Simulation summary

As measured, Sc5Ga3 (P63/mcm) has a = 8.067, c = 6.036 Å (Si3Mn5 type). Calculations on Sc5Ga3 in P63/mcm with BEEF-vdW yield an a of 8.124 angstrom and a c lattice constant of 5.936 angstrom.
Experimentally, SrCl2 (Fm-3m) has a static permittivity of 9.2 (at 3.75 MHz). Calculations on fluorite-type SrCl2 in Fm-3m with r2SCAN+rVV10 yield an ε_s of 7.0.
Calculations on Cr3Ir in Pm-3n with GGA-PBE (remark: in its own antiferromagnetic order) yield a magnetic moment per atom of 0.00 μB/atom.
Calculations on green phase BaTm2CuO5 with PBE+D3 (remark: of the electrons alone, at long wavelengths) yield a refractive index of 2.54 and a refractive index anisotropy (Δn) of 0.545.
In the lab, HgCl2 (Pnma) shows a formation enthalpy of -55 kcal/mol, or -0.795 eV/atom (HgCl2 type, 298 K). With r2SCAN0, we obtain for HgCl2 in Pnma a heat of formation of -0.84 eV atom⁻¹.
As measured, La2O2S (P-3m1) has a volume of 19.70 Å³/atom (diffraction). Calculations on hexagonal La2O2S in P-3m1 with BEEF-vdW yield a cell volume per atom of 20.2 A^3/atom.
When PrAlO3 (R-3c) is measured, the static permittivity is 23 (perovskite, ceramic, at microwave frequency). With HSE06+D3, we obtain for rhombohedral PrAlO3 an ε_s of 21.2.
As measured, Th2S3 (Pnma) has a formation enthalpy of -258.6 kcal/mol (298 K, solution calorimetry). Calculations on Th2S3 in Pnma with BLYP yield a heat of formation of -2.00 eV atom⁻¹.